Computed values

| Crystal | Space group | Case | Functional | Remark | Highest optical phonon frequency at Γ [cm⁻¹] | observed |
|---|---|---|---|---|---|---|
| Cs2ScAlTe4 | C2 | - | r2SCAN | without LO-TO splitting | 339 | - |
| Al3NPAs | P3m1, trigonal | uniaxial strain ∥ [1-100]: +2% | PBEsol | without LO-TO splitting | 684 | - |
| SrLi4Sb2 | R-3m, rhombohedral | - | HSE06 | without LO-TO splitting | 388 | - |
| KNaCu2Se2 | P-3m1 | - | PBEsol | without LO-TO splitting | 207 | - |
| Tl3TeBr | C2/m, monoclinic | (100)-plane biaxial strain: -3% | PBEsol | without LO-TO splitting | 110 | - |
| YCsTe2 | R3m, rhombohedral | - | PBEsol | without LO-TO splitting | 178 | - |
| BiCa2Br | R-3m, rhombohedral | uniaxial strain ∥ [0001]: -1% | PET-OMat-S (machine-learned potential) | without LO-TO splitting | 188 | - |
| YLaO3 | P-3m1, trigonal | - | r2SCAN | without LO-TO splitting | 550 | - |
| ordered ZnS0.2Te0.8 | Imm2, orthorhombic | - | r2SCAN | without LO-TO splitting | 294 | - |
| AgPtNb6 | Pm-3, cubic | - | PET-OMAD-S (machine-learned potential) | without LO-TO splitting | 243 | - |
| Rb2HfCl2I4 | C2/m | -1% uniaxial strain along [100] | HSEsol | without LO-TO splitting | 299 | - |
| Ba2IrO4 | I4/mmm | +0.5% biaxial strain in the (110) plane | HSE06 | without LO-TO splitting | 582 | - |
| gamma-Ni2SiO4 | - | (111)-plane biaxial strain: +3% | rigid-ion Morse (force field) | without LO-TO splitting | 854 | unstrained Ni2SiO4 (Fd-3m): highest zone-centre phonon 848 cm⁻¹ (Raman) |
| GePb2Si2C4Sn | P1, triclinic | uniaxial strain ∥ [001]: -0.5% | r2SCAN | without LO-TO splitting | 738 | - |
| N2S3O | Cc, monoclinic | - | PBEsol+D3 | without LO-TO splitting | 1011 | - |
| ScYSrTe4 | P2/m, monoclinic | - | r2SCAN | without LO-TO splitting | 224 | - |
| Hg2Zn3CdS5Se | Cm, monoclinic | under biaxial strain of +3.6% in the (001) plane, other dimensions fixed | PBEsol | without LO-TO splitting | 288 | - |
| SnIn | P4/mmm, tetragonal | under an applied pressure of 4 GPa | PBEsol+D3(BJ)-ATM | without LO-TO splitting | 128 | - |
| Ga4NP2As | P-4m2 | - | r2SCAN | without LO-TO splitting | 468 | - |
| Al3GaSb3As | Pmm2, orthorhombic | (100)-plane biaxial strain: -1.5% | PBE0-1/3 | without LO-TO splitting | 366 | - |
| MnSi | Pm-3m, cubic | - | PBEsol | without LO-TO splitting | 361 | MnSi (P213): highest zone-centre phonon 452 cm⁻¹ (single crystal, 17 K, Raman scattering) |
| Mn2OSe | P3m1 | at 1 GPa | HSE06 | without LO-TO splitting | 464 | - |
| CdZn2As2 | R-3m | - | LDA | without LO-TO splitting | 184 | - |
| Cs2KLa3Te6 | C2/m | - | PET-MAD-S 1.6 (machine-learned potential) | without LO-TO splitting | 126 | - |
| GaSb | - | under +2.4% shear between [001] and [110] | r2SCAN | without LO-TO splitting | 226 | GaSb (F-43m): highest zone-centre phonon 226 cm⁻¹ (by Raman scattering, on a bulk sample) |
| MoOBr2I2 | C2/m, monoclinic | (001)-plane biaxial strain: +0.75% | r²SCAN+rVV10 | without LO-TO splitting | 423 | - |
| Ba2MgCaSe4 | P2/m | - | r²SCAN+D3(BJ) | without LO-TO splitting | 225 | - |
| ordered RuAl0.75In2.25 | P1, triclinic | under biaxial strain of +2.4% in the (001) plane, other dimensions fixed | SevenNet-l3i5 (machine-learned potential) | without LO-TO splitting | 314 | - |
| trigonal Se | P3_121, trigonal | under +2.25% shear between [0001] and [1-100] | rev-vdW-DF2 | without LO-TO splitting | 205 | unstrained Se (P3221): highest zone-centre phonon 237 cm⁻¹ (Raman-active A1 mode) |
| Be7CdS5Se3 | P3m1, trigonal | - | PET-OMat-S+D3(BJ) (machine-learned potential) | without LO-TO splitting | 654 | - |
| Cu3AsS4 | P-43m, cubic | uniaxial strain ∥ [110]: +2% | r2SCAN | without LO-TO splitting | 323 | - |
| Ir2TiY | P4/mmm, tetragonal | - | LDA | without LO-TO splitting | 318 | - |